First-principles data

compound; space group; case; functional; calculated smallest direct gap [eV]; experiment
MgB2C2; Pnnm, #58; at 10 GPa; DSH; 2.781; -
Al3GaP3Sb; Amm2, #38; -; WC; 0.480; -
Au3Rb2CsP2; R-3m, #166; -; evGW0@r²SCAN; 1.965; -
LuBa2PO6; Fm-3m, #225; on the lattice of Ba2LuSbO6; DD-r²SCANH; 5.307; -
In2CaP2; R-3m, #166; -; DFT-PBEsol; 0.523; -
CaSr3O4; Cmmm, #65; -; DFT-HSE06; 4.820; -
ScAlN2; P-4m2; at 6 GPa; r²SCANh; 4.123; -
LiRbGeF6; P312, #149; +2.4% shear strain between [0001] and [1-100]; DFT-PBEsol; 6.290; -
LaAs2O4Br; P4/mmm, #123; -; CAM-B3LYP; 3.884; -
Al2ZnO4 spinel; -; -0.75% uniaxial strain along [111]; DFT-PBEsol; 3.964; -
CsBrF2; Pnnm, #58; +0.5% biaxial strain in the (010) plane; evGW0@r²SCAN; 8.264; -
GaInSc2N4; R3m, #160; +0.8% uniaxial strain along [0001]; DFT-r2SCAN; 1.792; -
orthorhombic NbKO3; -; +3.38% shear strain between [001] and [100]; DFT (LDA); 2.996; -
AuAg2Na3F6; C2/m, #12; +1.6% biaxial strain in the (001) plane, other dimensions held; r²SCAN+D3(BJ)-ATM; 2.439; -
27R-SiC; -; -0.8% biaxial strain in the (0001) plane; DFT-PBEsol; 3.079; unstrained SiC (cubic, F-43m): smallest direct gap 6.0 eV (300 K)
R-Nb2O5; C2/m; +2% uniaxial strain along [010]; GW (G0W0@r²SCAN); 4.464; unstrained Nb2O5 (orthorhombic, Pbam): band gap 3.5 eV
Zn2MgS3; I-4m2, #119; at 1 GPa; DFT (LDA); 2.288; -
ZnPbSSe; P6_3mc, #186; -; TPSSh; 1.994; -
Y2Se2Te; Immm; -; DD-r²SCANH; 2.977; -
Al2InScN4; P2/m, #10; -; DD-r²SCANH; 3.296; -
Ga6N5As; P31m, #157; -; BLYP; 1.073; -
AgPF4; P4/mmm, #123; -; DFT-HSE06; 3.151; -
Al4P3As; R3m, #160; -1.5% biaxial strain in the (0001) plane, other dimensions held; DFT-HSE06; 2.974; -
InGaZnO4; R3m; -2% biaxial strain in the (0001) plane; vdW-DF3-opt2; 1.117; unstrained InGaZnO4 (R-3m): band gap 3.27 eV (powder, optical gap)